Computed values

mBEEF run on Pd2Cu2Sn (C2/m), (110) surface, 10.1 Å film (remark: doubtful) finished: near-Fermi-level density of states (DOS, window half-width ≈ 0.2 eV) = 0.405 states/eV per atom
vdW-DF-cx run on Pb2CdSTe2 (P-3m1), (11-20) surface, 13.0 Å film (remark: doubtful: the cells may differ in a second way, such as a distortion that only some of them made, so their differences needn't come from the stated change) finished: ionization energy = 4.83 eV
WC run on AuAgK₂Te₂ (P6̄m2, No. 187), (112̄0) surface plane, film 9.4 angstroms in thickness finished: electron affinity χ = 2.43 eV
SOGGA run on CdPbOCl₂ (P2₁/c, No. 14), neutral cadmium on the lead site, 40-atom supercell finished: theoretical maximum gap around the Fermi energy = 2.735 eV, theoretical highest occupied to lowest unoccupied eigenvalue gap = 2.735 eV
PET-MAD-S 1.6 (machine-learned potential) run on Bi₂SbAu₃F₁₈ (Immm, No. 71) finished: formation energy from the elements = -1.83 eV/atom
MACE-MPA-0 (machine-learned potential) run on orthorhombic AISe finished: V/N = 29.2 Å³/atom; vs expt.: AgInSe2 (I-42d): volume = 27.00 Å³/atom (diffraction)
r²SCAN run on MoVN₂ (Pmm2, No. 25) finished: ρ = 7.774 g cm⁻³, mean nearest-neighbour distance = 2.107 Å, average nearest-neighbor distance around Mo (CN = 6) = 2.144 Å, average nearest-neighbor distance around V (CN = 6) = 2.099 Å
MVS run on Co₂CsS₂ (I4/mmm, No. 139) finished: near-Fermi-level density of states (DOS, window half-width ≈ 0.2 eV) = 0.588 states/eV per atom, electron spin polarization in an energy window around E_F = -99.98 %, highest spin magnetic moment among all atomic sites = 2.262 μ_B
r²SCAN run on Mg₃Y₂SiGe (P1̄, No. 2) finished: formation energy from the elements = -0.52 eV/atom
GGA-PBEsol run on IrGe₄ (P3₁21, No. 152), zinc atom occupying an iridium lattice site, 1 of 6 replaced finished: near-Fermi-level density of states (DOS, window half-width ≈ 0.4 eV) = 0.289 states/eV per atom
GGA-PBEsol run on Ba2PdAg3Ga4 (P-4m2) finished: near-Fermi-level density of states (DOS, window half-width ≈ 0.4 eV) = 0.579 states/eV per atom
MACE-MPA-0 (machine-learned potential) run on Co₆W₇ (R3̄m, No. 166), (101̄1) surface plane, film 12.2 angstroms in thickness finished: surface energy per unit area = 3.10 J/m2
r²SCAN run on Mg3Ir2Ag, (110) film, about 11 Å thick (on the ordered crystal's own axes) finished: electron work function = 4.39 eV
BEEF-vdW run on Co₅V₃ (Cmmm, No. 65), neutral missing cobalt atom (site 1 of 3), 32-site supercell, μ_V at the V-rich limit (remark: doubtful: it includes the strain energy of another functional's geometry) finished: formation enthalpy = 1.45 eV
MEAM (force field) run on NiCo₄ (C2/m, No. 12) finished: bulk modulus K = 203 GPa
BEEF-vdW run on TiTaCN (R3m), (11-20) surface, 4.6 Å film finished: near-Fermi-level density of states (DOS, window half-width ≈ 0.2 eV) = 0.507 states/eV per atom
optB88-vdW run on Co21Ga2B6 (Fm-3m), Ir substituting for Co (next to 2 B), 1 in 21 (remark: doubtful) finished: total spin magnetic moment of the cell = 15.38 μ_B
HSE06 run on Co₉MoTa₂ (P3̄m1, No. 164), (0001) surface plane, film 18.6 angstroms in thickness finished: electron work function = 5.04 eV
HSE06 run on AlAg (P4/nmm, No. 129), (100) surface plane, film 7.1 angstroms in thickness finished: theoretical electronic band gap = 0.00 eV
rev-vdW-DF2 run on rhombohedral sodium azide, (101̄0) surface plane, film 8.4 angstroms in thickness (remark: doubtful: it includes the strain energy of another functional's geometry) finished: surface energy per unit area = 0.52 J/m2
rVV10 run on SnPdSe₂ (R3̄m, No. 166), (112̄0) surface plane, film 5.9 angstroms in thickness (remark: doubtful: it includes the strain energy of another functional's geometry) finished: surface energy per unit area = 0.59 J/m2
HSE06 run on BiInCsH (P3m1, No. 156) finished: lattice parameter a = 4.785 Å, c lattice constant = 6.827 Å, ρ = 5.614 g cm⁻³, mean nearest-neighbour distance = 2.389 Å, min. internuclear distance = 1.829 Å
HSE06 run on Ti₄O (Pmmm, No. 47), neutral missing titanium atom (site 2 of 6), 30-atom supercell (remark: doubtful: the average over energy may be far from the value at the Fermi level itself, and can even change the other way) finished: near-Fermi-level density of states (DOS, window half-width ≈ 0.4 eV) = 0.501 states/eV per atom
GGA-PBEsol run on InRhIrTi (I4̄m2, No. 119), molybdenum atom occupying a titanium lattice site, 1 of 8 replaced finished: near-Fermi-level density of states (DOS, window half-width ≈ 0.4 eV) = 0.446 states/eV per atom, electron spin polarization in an energy window around E_F = 5.83 %, highest spin magnetic moment among all atomic sites = 0.450 μ_B